## TaMoTe4 (#187), biaxially strained by -1.2% in the (0001) plane
rev-vdW-DF2 results
D(E) averaged from about 0.2 eV below to about 0.2 eV above EF: 0.599 states/eV per atom
total energy per atom referenced to zero strain: 3.535 meV atom⁻¹
mean in-plane stress (negative in compression): -1.751 GPa

## rutile-type silica
r2SCAN+rVV10 results
remark: doubtful: it includes the strain energy of another functional's geometry
heat of formation: -3.0 eV/atom
experiment: formation enthalpy = -874.4 kJ/mol, or -3.0207 eV/atom (stishovite, 298 K)

## CdHgS2 (#156), biaxially strained by +1.6% in the (10-10) plane
DFT-LDA results
total energy per atom referenced to zero strain: 3.036 meV atom⁻¹
mean in-plane stress (negative in compression): 1.240 GPa

## InAlP2 (#8)
GGA-PBE results
theoretical direct band gap: 1.732 eV
experiment: Al0.5In0.5P (alloy, F-43m): smallest direct gap = 2.61 eV (film, 6e+17 carriers per cm³, p-type cladding layer in laser structure, photoreflectance)

## LiLaBi2O7 (#119)
revPBE results
remark: doubtful: it includes the strain energy of another functional's geometry
heat of formation: -1.3 eV/atom

## Al3In (#221), biaxially strained by +0.75% in the (111) plane
GGA-PBE results
remark: without LO-TO splitting
highest-frequency Γ mode without LO–TO splitting: 235 1/cm

## Ge2SeTe (#8)
HSE06@PBE results
theoretical direct band gap: 0.952 eV

## Ti4GeSi (#187)
GGA-PBE results
lowest Γ-point phonon frequency excluding acoustic modes (imaginary reported as negative): 131.2 1/cm

## TiSiO4 (Cmmm), +2% uniaxial strain along [001]
GGA-PBEsol results
volume per atom: 9 Å³ per atom

## Pt4Ni4GeSi7 (#6), biaxially strained by -1.2% in the (001) plane
GGA-PBE results
lattice parameter a: 7.893 Å
b-axis lattice constant: 3.475 Å
c-axis length: 8.092 Å
calculated density: 9.651 g/cm^3
average nearest-neighbour interatomic distance: 2.351 Å
shortest Ge nearest-neighbour distance: 2.405 Å

## Li2SbNbO6 (#148)
r²SCAN results
theoretical direct band gap: 3.817 eV

## Fe5Co4Ni (#65)
EAM (force field) results
lowest Γ-point phonon frequency excluding acoustic modes (imaginary reported as negative): 47.03 1/cm

## Ge2STe (P4/mmm)
GGA-PBE results
lowest Γ-point phonon frequency excluding acoustic modes (imaginary reported as negative): -157.5 1/cm

## In3GaP4 (#215), [110] axis strained uniaxially by -1.2%
PBE0@PBE results
theoretical direct band gap: 2.278 eV
experiment: In0.75Ga0.25P (P63mc): band gap = 1.6 eV (nanostructure, 10 K, photoluminescence assigned to band-to-band emission)

## LiFe2P2O8 (Cm)
PBE+U results
lattice parameter a: 8.137 Å
b-axis lattice constant: 5.413 Å
c-axis length: 6.395 Å
lattice parameter β (conventional cell): 91.20 degrees

## InS (indium monosulfide) (#194)
HSE06@PBE results
theoretical energy band gap: 1.5 eV
experiment: InS (orthorhombic, Pnnm): band gap = 2.11 eV (single crystal, 10 K, optical absorption)